Computed values

According to PET-OMAD-S (machine-learned potential), PdPtGeSi (Pm) (-1% biaxial strain in the (001) plane) has a volume of 15.2 Å³ per atom.

According to PET-OMat-S (machine-learned potential), 4H-Ge (P63/mmc) (+2.4% biaxial strain in the (0001) plane) has a volume of 25.0 Å³ per atom. Experimentally, unstrained Ge (Fd-3m) has a volume of 22.64 Å³/atom (298 K, diffraction).

According to DFT-r2SCAN, Mo (Im-3m) has an elastic constant C44 of 102.6 GPa. In experiments on it, the C44 is 109.2 GPa (single crystal, 273 K).

At the DFT-PBEsol level, ordered CsI$_{0.5}$Br$_{0.5}$ (Fm-3m, cubic) shows a lowest optical phonon at the zone centre (negative if imaginary) of 52.77 cm⁻¹ and a mean electronic relative permittivity of 3.317.

At the PET-MAD-S 1.6 (machine-learned potential) level, Hf$_3$Zr$_4$C$_2$N$_5$ (I4mm, tetragonal) shows a volume of 12.2 Å³ per atom.

According to RPBE, a 2D slab of LuTaS$_2$Se$_2$ (+0.5% biaxial strain in its plane) (remark: doubtful) has an ionization energy of 5.68 eV.

At the DFT-PBE level, V$_2$Se$_5$ (vanadium selenide) (I4/mmm, tetragonal) (at 6 GPa) (remark: doubtful: the k-mesh, or the interpolation on it, may be too coarse) shows a density of states within about 0.2 eV of the Fermi level of 0.685 states/eV per atom.

At the DFT-r2SCAN level, tiemannite (mercury selenide) (+1.2% biaxial strain in the (111) plane) shows a volume of 29.9 Å³ per atom. Experimentally, unstrained HgSe (F-43m) has a volume of 28.15 Å³/atom (diffraction).

According to MACE-MPA-0 (machine-learned potential), ordered Ge$_{0.25}$Si$_{0.75}$O$_2$ (P-4, tetragonal) has a volume of 15.9 Å³ per atom.

At the DFT-PBE level, Ga$_2$Al$_3$BN$_6$ (P3m1, trigonal) shows a lattice constant a of 3.086 Å, a lattice constant c of 14.96 Å, a density of 4.243 g/cm³ and a mean distance to the nearest neighbour of 1.831 Å.

At the DFT (LDA) level, rock-salt VN (Fm-3m) shows a density of states within about 0.2 eV of the Fermi level of 0.785 states/eV per atom and a mean Fermi velocity of 4.530 10⁵ m/s.

According to RPBE, ordered In$_{0.5}$Ga$_{0.5}$N (P-4m2, tetragonal) (+1.8% shear strain between [110] and [001]) has a calculated band gap of 0.20 eV. Experiment gives In0.5Ga0.5N (alloy, wurtzite, P63mc) a band gap of 1.75 eV (film, 295 K, optical absorption).

According to CHGNet 0.3.0 (machine-learned potential), a sheet of InGaS2 (+1% uniaxial strain along a shortest lattice vector, other dimensions held) has an energy relative to the unstrained cell of 0.340 meV/atom and a uniaxial stress, positive in tension of 0.379 N/m.

According to rigid-ion Morse (force field), Sr$_3$ZrSn$_2$O$_9$ (strontium zirconium tin oxide) (Cmmm, orthorhombic) (+2% biaxial strain in the (010) plane) has a volume of 14.1 Å³ per atom.

At the DFT (LDA) level, 1T-platinum diselenide (P-3m1, trigonal) (+2% uniaxial strain along [0001]) shows a volume of 19.4 Å³ per atom. In experiments on unstrained PtSe2 (P-3m1), the volume is 20.18 Å³/atom (diffraction).

At the DFT-PBE level, Sc$_2$InAlO$_6$ (scandium indium aluminum oxide) (R3, rhombohedral) (-1% biaxial strain in the (0001) plane) shows an electron effective mass of 0.47 electron masses.

At the DFT-PBE level, Li$_4$Zn$_4$AsP$_3$ (P-43m, cubic) shows a lattice constant a of 5.802 Å, a density of 3.887 g/cm³ and a mean distance to the nearest neighbour of 2.504 Å.

According to DFT-PBEsol, BiTaSe$_4$ (bismuth tantalum selenide) (Cmmm, orthorhombic) has a volume of 27.5 Å³ per atom.

According to DFT-HSE06, a 2D slab of chromium sulfide bromide (CrSBr) (+2.4% uniaxial strain in its plane, at right angles to a shortest lattice vector) has a calculated band gap of 1.64 eV.

At the DFT-r2SCAN level, GaAlS$_3$ (gallium aluminum sulfide) (Cc, monoclinic) shows a lattice constant a of 11.26 Å, a lattice constant b of 6.465 Å, a lattice constant c of 7.032 Å, a density of 2.929 g/cm³, a mean distance to the nearest neighbour of 2.230 Å and a β of the conventional cell of 121.3 °.

At the DFT-r2SCAN level, Al$_3$NbC$_4$ (aluminum niobium carbide) (Cmmm, orthorhombic) shows a formation energy of 0.12 eV per atom.

At the DFT-r2SCAN level, LiHS (Pcca) shows a formation energy of -0.89 eV per atom. As measured, LiHS (phase not stated) has a formation enthalpy of -254.4 kJ/mol.

At the GW (G0W0@PBE) level, SnPt$_2$S$_6$ (tin platinum sulfide) (P-31m, trigonal) (-2% biaxial strain in the (0001) plane) shows a calculated smallest direct gap of 2.035 eV.

According to DFT-PBEsol, orthorhombic zinc tin nitride (Pna2$_1$, orthorhombic) has a volume of 13.8 Å³ per atom.

According to DFT (LDA), the Co-Ni-Cu compound Co$_4$Ni$_3$Cu (Pmmm, orthorhombic) (at 4 GPa) has a longest distance from Cu to its first shell of neighbours of 2.443 Å and a change in volume of -1.548 %.

According to vdW-DF-C09, ordered W$_{0.25}$Mo$_{0.75}$S$_2$ (Pmm2, orthorhombic) has a hole mass (harmonic mean over directions) of 0.722 m_e.

According to SevenNet-0 (machine-learned potential), MgHg$_5$S$_3$Se$_3$ (P3m1, trigonal) has a shear modulus (Hill average) of 11.49 GPa, a Young's modulus (Hill average) of 31.76 GPa, an elastic constant C11 of 60.70 GPa, an elastic constant C12 of 38.66 GPa, an elastic constant C13 of 32.88 GPa and an elastic constant C33 of 71.90 GPa.

At the GW (G0W0@PBE) level, TaO$_2$H (P4/mmm, tetragonal) (on the lattice of TaO2F) shows a calculated band gap of 2.67 eV.

At the r²SCAN+rVV10 level, HfSnSe$_4$ (hafnium tin selenide) (C2/m, monoclinic) shows a calculated smallest direct gap of 1.016 eV.

At the CHGNet 0.3.0 (machine-learned potential) level, the Y-Fe compound YFe$_3$ (R-3m, rhombohedral) shows a volume of 15.3 Å³ per atom.

At the DFT-PBEsol level, the Ag-Cu-Al compound Ag$_2$CuAl (I-4m2, tetragonal) (remark: without LO-TO splitting) shows a highest zone-center phonon of 232 cm⁻¹.

According to DFT-PBEsol, LiNO3 (R-3c) (+2.25% uniaxial strain along [11-20], other dimensions held) has a mean distance to the nearest neighbour of 1.434 Å, a shortest distance from O to its first shell of neighbours of 1.261 Å and a longest distance from O to its first shell of neighbours of 1.261 Å.